{"formula": "CdHgS2", "sg": "Pna21", "case": "under biaxial strain of -1.5% in the (001) plane", "xc": "r²SCAN", "electron effective mass [m_e]": 0.09}
{"formula": "Zr4NO", "sg": "Pmmm", "xc": "MS-B86bl", "remark": "doubtful: it includes the strain energy of another functional's geometry", "energy relative to the I41md order [meV/atom]": 1.710}
{"formula": "CS14", "sg": "R-3m", "case": "P = 1.5 GPa", "xc": "r2SCAN+D3(BJ)", "hole mass (harmonic mean over directions) [m_e]": 2.489}
{"formula": "VRu3", "sg": "I4/mmm", "xc": "N12", "formation energy [eV/atom]": 0.0}
{"formula": "CrN2 (chromium dinitride)", "sg": "P63/mmc", "xc": "r²SCAN", "elastic constant C33 [GPa]": 1216, "elastic constant C44 [GPa]": 252.2, "Poisson's ratio (Hill average)": 0.218, "longitudinal speed of sound in a polycrystal [km/s]": 10.95, "transverse speed of sound in a polycrystal [km/s]": 6.579, "elastic Debye temperature [K]": 1089}
{"formula": "Rh5Al3", "sg": "Cmmm", "case": "on the lattice of Pd5Al3", "xc": "GGA-PBEsol", "calculated band gap [eV]": 0.0}
{"formula": "NbW4Si3C8", "sg": "P3m1", "xc": "PET-MAD-S 1.6 (machine-learned potential)", "shear modulus (Hill average) [GPa]": 82.89, "Young's modulus (Hill average) [GPa]": 221.3, "elastic constant C11 [GPa]": 325.6, "elastic constant C12 [GPa]": 132.9, "elastic constant C13 [GPa]": 165.0, "elastic constant C33 [GPa]": 482.4}
{"formula": "Ga7N2P2As3", "sg": "R3m", "xc": "r²SCAN", "formation energy [eV/atom]": -0.3}
{"formula": "CsBiSSe", "sg": "R3m", "xc": "LDA", "formation energy [eV/atom]": -0.9}
{"formula": "Hf2SnS5Te", "sg": "P3m1", "case": "under biaxial strain of +4.5% in the (0001) plane", "xc": "LDA", "density of states within about 0.2 eV of the Fermi level [states/eV per atom]": 0.086}
{"formula": "L-cysteine form I (C3H7NO2S)", "xc": "r2SCAN+D3(BJ)", "volume [Å³/atom]": 9, "expt.": "volume = 9.40 Å³/atom (30 K, diffraction)"}
{"formula": "TaSi3C4", "sg": "Amm2", "xc": "r²SCAN", "volume [Å³/atom]": 11}
{"formula": "MgCdZn2S4", "sg": "I-42m", "case": "under biaxial strain of +1.5% in the (001) plane", "xc": "r²SCAN", "volume [Å³/atom]": 22}
{"formula": "Cs2H2Te", "sg": "C2/c", "case": "+2% biaxial strain in the (010) plane", "xc": "HSE", "calculated smallest direct gap [eV]": 3.659, "energy relative to the unstrained cell [meV/atom]": 1.038, "mean in-plane stress, positive in tension [GPa]": 0.237}
{"formula": "chalcopyrite copper aluminum diselenide", "case": "under uniaxial strain of -0.5% in the [001] direction", "xc": "SevenNet-l3i5 (machine-learned potential)", "volume [Å³/atom]": 22, "expt.": "unstrained CuAlSe2 (I-42d): volume = 21.54 Å³/atom (diffraction)"}
{"formula": "BaZrN2", "sg": "I-42d", "xc": "r²SCAN", "volume [Å³/atom]": 19}
{"formula": "chalcopyrite-type zinc tin antimonide", "case": "under biaxial strain of -1% in the (110) plane", "xc": "GGA-PBEsol", "volume [Å³/atom]": 31}
{"formula": "Lu9Al3O2", "sg": "P-3m1", "xc": "GGA-PBEsol", "volume [Å³/atom]": 21}
{"formula": "Zn3SSe2", "sg": "P3m1", "xc": "PET-OMAD-S+D3(BJ) (machine-learned potential)", "formation energy [eV/atom]": -0.7}
{"formula": "Rb3ClBr2", "sg": "P-3m1", "case": "on the lattice of Cs3ClBr2", "xc": "HSE", "mean distance to the nearest neighbour [Å]": 3.608, "mean distance from the Rb site to its 6 nearest neighbours [Å]": 3.624}
{"formula": "AuIn3Bi3", "sg": "I4mm", "xc": "PET-OMAD-S (machine-learned potential)", "remark": "doubtful: it relaxed to a cell whose proportions differ from the given one's by over 8%", "volume [Å³/atom]": 26}
{"formula": "NaCu3Te2", "sg": "R-3m", "xc": "r²SCAN", "remark": "doubtful: this method may have relaxed the cell to another structure than the given one", "volume [Å³/atom]": 21}
{"formula": "TiCoIrCu", "sg": "P4222", "xc": "N12", "density of states within about 0.4 eV of the Fermi level [states/eV per atom]": 0.890, "spin polarisation near the Fermi level [%]": -24.21, "largest spin moment on one atom [μB]": 0.558}
{"formula": "Sc5Ag4Sn", "sg": "P4/mmm", "xc": "LDA", "remark": "doubtful: it includes the strain energy of another functional's geometry", "formation energy [eV/atom]": -0.4}